DFT results

crystal	space group	system	functional	remark	result	experiment
MnRuZnGa	F-43m	spins tetrahedral	optB86b-vdW	-	calculated band gap E_g 0.00 eV	-
hexagonal Pb3S2Te	P6_3mc	-	DFT-PBEsol	without LO-TO splitting	highest optical phonon frequency at Γ 244 cm⁻¹	-
tetragonal ordered Hf0.5Zr0.5IrCoIn	P-4m2	-	SevenNet-0 (machine-learned potential)	-	V/N 16.6 Å³ per atom	-
fluorite-type PtSn2	-	(111) biaxial strain, ε = -0.75%	MS1	-	V/N 22.1 Å³ per atom	unstrained PtSn2 (Fm-3m): volume = 22.25 Å³/atom (diffraction)
Al4N3P	Amm2	-	DFT-PBEsol	-	bulk elastic modulus 149 GPa	-
tetragonal Cu5Au2Al	I4/mmm	-	DFT-r2SCAN	-	formation energy -0.11 eV per atom	-
trigonal ordered ZnS0.5Se0.25Te0.25	P3m1	-2% axial strain in the [0001] direction	GLLB-SC	-	electron effective mass m* 0.17 m_0	-
SnGeS2Se2	Cm	+2% biaxial strain in the (100) plane, other dimensions held	r2SCAN+D3(BJ)	doubtful	electron effective mass m* 0.33 m_0	-
cubic Au2CuSn	Fm-3m	under an applied pressure of 2 GPa	WC	-	density of states within about 0.2 eV of the Fermi energy 0.268 states/eV per atom; average electron speed at the Fermi level 9.105 10⁵ m/s	-
orthorhombic CoCu3Ni3	Imm2	-	DFT-HSE06	-	net magnetic moment μ 0.61 μB/atom	-
Ge2Bi2Se5	-	freestanding sheet, strained +0.5% along both in-plane axes	DFT-PBEsol	-	hole effective mass m_h* harmonically averaged over directions 0.755 m_0; strain energy 0.294 meV/atom; average in-plane stress (tensile positive) 0.786 N/m	-
InAl3P2Sb2	Cmm2	-	MACE-MPA-0 (machine-learned potential)	-	Debye characteristic temperature from elastic data 306.3 K	-
FeAl	Pm-3m	+1% uniaxial strain along [110]	SevenNet-l3i5 (machine-learned potential)	-	V/N 11.9 Å³ per atom	unstrained FeAl (Pm-3m): volume = 12.32 Å³/atom (diffraction)
tetragonal Nb2Si3C5	I-4m2	(001) biaxial strain, ε = -1.2%	DFT-PBEsol	-	V/N 11.6 Å³ per atom	-
cubic Ba3BiO	Pm-3m	biaxially strained by +2% in the (111) plane, cell otherwise fixed	WC	-	calculated band gap E_g 0.00 eV	-
trigonal PdRu6Sn4	P3m1	under an applied pressure of 9 GPa	vdW-DF2	doubtful	V/N 17.7 Å³ per atom	-
hexagonal ZnSnSSe	P6_3mc	(0001) biaxial strain, ε = +0.5%	r2SCAN+rVV10	-	V/N 26.3 Å³ per atom	-
trigonal VMoSi3C5	P3m1	-	WC	doubtful: it includes the strain energy of another functional's geometry	formation energy 0.02 eV per atom	-
rhombohedral Cs2Rb2KCuSb2	R-3m	(10-10) biaxial strain, ε = -2%	MACE-MPA-0 (machine-learned potential)	-	strain energy 2.542 meV/atom; mean in-plane stress (negative in compression) -0.473 GPa	-
monoclinic LaY2Sc3O9	Cm	-	DFT-HSE06	-	density 5.121 g cm⁻³; average nearest-neighbour interatomic distance 2.134 Å; a-axis lattice constant 13.66 Å; lattice parameter b 3.379 Å; lattice parameter c 8.488 Å; conventional-cell β 99.69 deg	-
trigonal Pb3TaZr2O9	P-3m1	constrained to the Pb3TaTi2O9 lattice	MVS	-	density of states within about 0.4 eV of the Fermi energy 0.273 states/eV per atom	-
rhombohedral La2YNi9	R-3m	-	OFR2	doubtful: it includes the strain energy of another functional's geometry	formation energy -0.34 eV per atom	-
TaRuW2Mo2	I4/mmm	on the lattice of TaTiW2Mo2	DFT (LDA)	-	density of states within about 0.4 eV of the Fermi energy 0.974 states/eV per atom	-
monoclinic Mn4CuAgGa2	Pm	-	DFT-r2SCAN	doubtful: the run may have ended in a false, metastable or unconverged electronic or spin state	V/N 12.6 Å³ per atom	-
cubic ScPtCuGa	F-43m	-	DFT-HSE06	-	density of states within about 0.2 eV of the Fermi energy 0.388 states/eV per atom; average electron speed at the Fermi level 7.300 10⁵ m/s	-
V8Al	Immm	-	LAK	-	density of states within about 0.2 eV of the Fermi energy 1.236 states/eV per atom	-
monoclinic chromium monosilicide (CrSi)	P2_1/c	-3% axial strain in the [100] direction	MGGAC	-	density of states within about 0.2 eV of the Fermi energy 0.524 states/eV per atom	-
trigonal NbCr3CN3	P3m1	-	TPSS	-	density of states within about 0.2 eV of the Fermi energy 0.431 states/eV per atom	-
tetragonal Mn2CoGe	P4/mmm	-	DFT-PBEsol	-	V/N 11.6 Å³ per atom	-
tetragonal CHN	-	under an applied pressure of 1.5 GPa	rVV10	-	V/N 11.1 Å³ per atom	-
tetragonal Ta2Cd	I4/mmm	-	PET-OMat-S (machine-learned potential)	-	single-crystal elastic constant C11 166.4 GPa; single-crystal elastic constant C12 184.2 GPa; single-crystal elastic constant C13 105.7 GPa; single-crystal elastic constant C33 188.2 GPa; single-crystal elastic constant C44 88.56 GPa	-
monoclinic ordered Cu2Al0.5In0.5S3	Cm	-1% axial strain in the [001] direction	DFT-HSE06	-	density of states within about 0.4 eV of the Fermi energy 0.405 states/eV per atom; strain energy 0.398 meV/atom; uniaxial stress σ (positive in tension) -0.659 GPa	-